## VSiN$_{3}$ in P-3m1
HSE06 results
calculated minimum vertical gap between the valence and conduction bands: 1.25 eV

## FeTaO4 in P2/c
HSE06 results
calculated minimum vertical gap between the valence and conduction bands: 4.09 eV
crystallographic density D$_{x}$: 6.75 g cm⁻³
decomposition energy (negative if stable): 14 meV per atom

## KSi$_{2}$Se$_{4}$ in C2/m
HSE06 results
calculated minimum vertical gap between the valence and conduction bands: 2.88 eV
calculated band gap with SOC: 2.69 eV

## AuAgRaGeS$_{4}$ in P2$_{1}$2$_{1}$2
HSE06 results
calculated minimum vertical gap between the valence and conduction bands: 2.10 eV

## sodium metabismuthate in R-3c, NM calculation
r²SCAN+rVV10 results
calculated minimum vertical gap between the valence and conduction bands: 1.65 eV

## Ba2CuH5 in Ama2
HSE06 results
calculated minimum vertical gap between the valence and conduction bands: 3.21 eV
calculated band gap with SOC: 2.59 eV

## Cu2GaAlO4 in P-3m1
HSE06 results
calculated minimum vertical gap between the valence and conduction bands: 3.90 eV
calculated band gap with SOC: 2.86 eV
experiment: CuAl0.5Ga0.5O2 (alloy, R-3m): band gap = 2.84 eV (optical absorption)

## SnSc$_{2}$S$_{4}$ in Pnma
HSE06 results
calculated minimum vertical gap between the valence and conduction bands: 2.04 eV
calculated band gap with SOC: 2.03 eV

## Ca$_{3}$LiSiS$_{3}$ in I-43m
HSE06 results
calculated minimum vertical gap between the valence and conduction bands: 2.29 eV

## Ti$_{3}$AlO$_{8}$ in Pmmn
HSE06 results
calculated minimum vertical gap between the valence and conduction bands: 1.54 eV
crystallographic density D$_{x}$: 3.75 g cm⁻³
decomposition energy (negative if stable): 132 meV per atom

## CdAl2SiP4 in Pc
HSE06 results
calculated minimum vertical gap between the valence and conduction bands: 2.22 eV
calculated band gap with SOC: 2.15 eV

## trinickel tellurate in R3
r²SCAN+U results
calculated minimum vertical gap between the valence and conduction bands: 2.44 eV
experiment: band gap = 2.6 eV (single crystal, optical transmittance)

## VGaI$_{3}$ in R3c
HSE06 results
calculated minimum vertical gap between the valence and conduction bands: 2.65 eV

## AlThBaP$_{3}$ in Pnma
r2SCAN results
calculated minimum vertical gap between the valence and conduction bands: 0.87 eV

## CaNaSb in P-62m
HSE06 results
calculated minimum vertical gap between the valence and conduction bands: 1.51 eV
calculated band gap with SOC: 1.38 eV

## bismuth tungsten oxide in Pca2$_{1}$
HSEsol results
calculated minimum vertical gap between the valence and conduction bands: 3.24 eV
crystallographic density D$_{x}$: 9.55 g cm⁻³
decomposition energy (negative if stable): -42 meV per atom
experiment: density = 9.5 g/cm³

## Al$_{2}$Cu$_{2}$Sr$_{3}$O$_{5}$Se$_{2}$ in I4/mmm
HSE06 results
calculated minimum vertical gap between the valence and conduction bands: 2.43 eV
calculated band gap with SOC: 2.34 eV

## Be$_{2}$HgTe$_{3}$ in I-4m2
r²SCAN+rVV10 results
calculated minimum vertical gap between the valence and conduction bands: 1.54 eV

## AlGaCs$_{2}$Se$_{3}$S in C2/c
HSE06 results
calculated minimum vertical gap between the valence and conduction bands: 3.08 eV
calculated band gap with SOC: 3.06 eV

## Bi$_{2}$BaO$_{6}$ in P-31m
HSE06 results
calculated minimum vertical gap between the valence and conduction bands: 2.88 eV
calculated band gap with SOC: 2.87 eV
experiment: optical gap = 2.6 eV (diffuse reflectance)

## Be$_{3}$Cd$_{4}$Si$_{3}$O$_{12}$Te in P-43n
HSE06 results
calculated minimum vertical gap between the valence and conduction bands: 4.26 eV
calculated band gap with SOC: 4.11 eV

## Ge$_{3}$F$_{8}$ in P2$_{1}$/c
HSE06 results
calculated minimum vertical gap between the valence and conduction bands: 5.88 eV
calculated band gap with SOC: 5.87 eV

## BeZnO$_{2}$ in I-42d
HSE06 results
calculated minimum vertical gap between the valence and conduction bands: 4.60 eV

## VCs$_{3}$Se$_{4}$ in Pnma
HSE06 results
calculated minimum vertical gap between the valence and conduction bands: 2.40 eV
calculated band gap with SOC: 2.36 eV